Calculated properties

compound; symmetry; case; expt.; theory; remark; result
Ti2CO; -; (110) film, about 8 Å thick, with Mn for the outermost Ti; -; DFT-PBEsol; -; "mean nearest-neighbor separation 1.920 Å; out-of-plane distance between the outermost atoms 6.114 Å; substituent–host NN distance in the slab 1.824 Å"
Ni4Au3; I4/mmm; -; -; PET-OMat-S (machine-learned potential); -; formation energy from the elements 0.1 eV per atom
ordered In0.6Al0.4P0.4As0.6 (100) surface; Imm2, no. 44; 6.2-Å-thick slab; -; DFT-PBEsol; -; conduction band minimum below the vacuum level 4.9 eV
ordered HfS1.6Se0.4; C2/m, no. 12; 2D sheet, N = 2 layers; -; rVV10; -; cleavage energy 0.4 J/m^2
Ca2Fe2Ge2N (010) surface; C2/m, no. 12; 9.8-Å-thick slab; -; DFT-r2SCAN; -; "mean nearest-neighbor separation 2.118 Å; film thickness t from the outermost nuclear positions 8.020 Å; minimum interatomic distance 1.678 Å"
Nb2Co2GaBi; I-42d, no. 122; neutral Co-site vacancy (V_Co), 24-atom supercell; -; DFT-r2SCAN; -; "average displacement of first-nearest-neighbor atoms away from the defect site -0.048 Å; largest displacement of a host atom 0.131 Å"
Mo2CuAl3; P6_3/mmc, no. 194; -; -; DFT-r2SCAN; -; formation energy from the elements -0.2 eV per atom
PtSe2; -; Ga-for-Pt substitution (Ga_Pt) in a sheet, substituted fraction x = 1/12; -; DFT-r2SCAN; -; "cell length a 3.693 Å; out-of-plane distance between the outermost atoms 2.736 Å; average bond length at the dopant site (6 nearest neighbors) 2.593 Å; per-atom area change ΔA/A0 -0.583 %"
IrRh4Al5; P4/mmm; neutral Rh vacancy (site 1 of 2), 40-atom cell, from the pure elements; -; DFT (LDA); doubtful: it includes the strain energy of another functional's geometry; defect formation energy 2.3 eV
Be2ZnTe3; Cc, no. 9; neutral antisite Be on the Zn sublattice (Be_Zn), 36-atom supercell; -; mBEEF; -; "calculated widest DOS gap near the Fermi level EF 2.584 eV; calculated energy gap between occupied and unoccupied states 2.584 eV"
TaTi5; P6/mmm; -; -; EAM (force field); -; "c44 14.84 GPa; highest zone-center phonon frequency of the computed cell 285.7 1/cm; enthalpy of mixing ΔH_mix with respect to pure P6/mmm titanium and P6/mmm tantalum 46.52 meV/atom; ν (Hill average) 0.371; longitudinal sound velocity vl (polycrystalline) 4.953 km s⁻¹; transverse elastic wave velocity in the polycrystal 2.241 km s⁻¹"
Ti3Pt; Pm-3n, no. 223; -; -; SOGGA; -; DOS within ~0.4 eV of EF 1.180 states/eV per atom
InBi; P-6m2; (11-20) surface, 12.0 Å film; -; DFT-HSE06; doubtful: it includes the strain energy of another functional's geometry; surface energy γ 0.4 J/m^2
TiSi2; P3_212, no. 153; Sn-for-Ti substitution (Sn_Ti), substituted fraction x = 1/9; -; DFT-r2SCAN; -; substitutional energy 4.4 eV
L12-ordered Fe3Pt; -; Mg-for-Pt substitution (Mg_Pt), substituted fraction x = 1/8; -; DFT-PBEsol; -; substitutional energy 1.2 eV
PdGeS3; -; Fe-for-Pd substitution (Fe_Pd) in a sheet, substituted fraction x = 1/4; -; DFT-PBEsol; doubtful: the moment doesn't fit the electron count, so bands are partly filled on this k-mesh; calculated energy gap between occupied and unoccupied states 0.000 eV
Cd2Zn4S3Se3; Pm, no. 6; -; -; AM05; -; "calculated widest DOS gap near the Fermi level EF 1.095 eV; calculated energy gap between occupied and unoccupied states 1.095 eV"
Ca2AuCu3Ge4; P-4m2, no. 115; neutral antisite Cu on the Ge sublattice (Cu_Ge) (site 3 of 3), 30-atom supercell; -; r²SCAN+SOC; -; DOS within ~0.4 eV of EF 0.378 states/eV per atom
Sb4Se3; C2/m, no. 12; P-for-Se substitution (P_Se) (site 3 of 3), substituted fraction x = 1/18; -; vdW-DF2; -; DOS within ~0.4 eV of EF 0.144 states/eV per atom
Ti2Si (10-10) surface; P6_3/mmc, no. 194; 15.2-Å-thick slab; -; DFT-r2SCAN; -; E_vac − EF 4.2 eV
CsTlF2; C2/m; (001) surface, 16.2 Å film; -; DFT-r2SCAN; -; IP 5.8 eV
ordered Cd0.6Zn0.4Te (100) surface; I-4m2, no. 119; 4.5-Å-thick slab; Cd0.6Zn0.4Te (alloy, F-43m): band gap = 1.84 eV (film, 4.5 K, exciton photoluminescence plus binding energy); DFT-PBEsol; -; calculated minimum vertical band gap 2.014 eV
La2Ti2SiO9; C2/m, no. 12; vanadium-for-Ti substitution (site 1 of 2), substituted fraction x = 1/4; -; DFT-r2SCAN; -; calculated energy gap between occupied and unoccupied states 0.600 eV
Sb3O4Cl; P2/c; neutral Cl vacancy, 32-atom cell, from the pure elements; -; DFT-r2SCAN; -; defect formation energy 3.4 eV